| crystal | symmetry | case | lab value | method | result |
|---|---|---|---|---|---|
| TiPdGe | P4/nmm | - | - | AM05 | calculated band gap E_g 0.00 eV |
| rutile tin dioxide | - | (110)-plane biaxial strain: +1.5%, cell clamped out of plane | - | r2SCAN meta-GGA | lowest zone-center optical phonon frequency (negative if imaginary) 137.8 cm-1 |
| L10 NiFe | P4/mmm | +0.5% (001) biaxial strain | unstrained Fe0.5Ni0.5 (alloy, Fm-3m): saturation moment per atom 1.56 μB (single crystal, 300 K, disordered, volume magnetization) | DFT (PBE) | net magnetization 1.63 μ_B/atom |
| YAu | Pm-3m | keeping the YCu lattice | - | r2SCAN meta-GGA | DOS within ~0.2 eV of E_F 0.503 states/eV per atom; Fermi-surface average of v_F 7.104 10⁵ m/s |
| Ni2Co3Al3 | P4mm | - | - | DFT (PBEsol) | average volume per atom 11.6 Å³/atom |
| anatase titanium dioxide | I41/amd | - | density 3.89 g/cm³ (anatase), a = 3.791, c = 9.523 Å (powder X-ray diffraction) | DFT (PBE) | ρ_calc 3.777 g/cm3; mean nearest-neighbour (NN) spacing 1.948 angstrom; lattice parameter along the a axis 3.803 angstrom; length of lattice vector c 9.712 angstrom; shortest Ti nearest-neighbor distance 1.948 angstrom |
| Ta5WN3 | Cm | - | - | r2SCAN meta-GGA | ΔH_f -0.88 eV per atom |
| AgCuSn | I4mm | under 16 GPa pressure | - | r2SCAN meta-GGA | DOS within ~0.2 eV of E_F 0.235 states/eV per atom; Fermi-surface average of v_F 11.16 10⁵ m/s |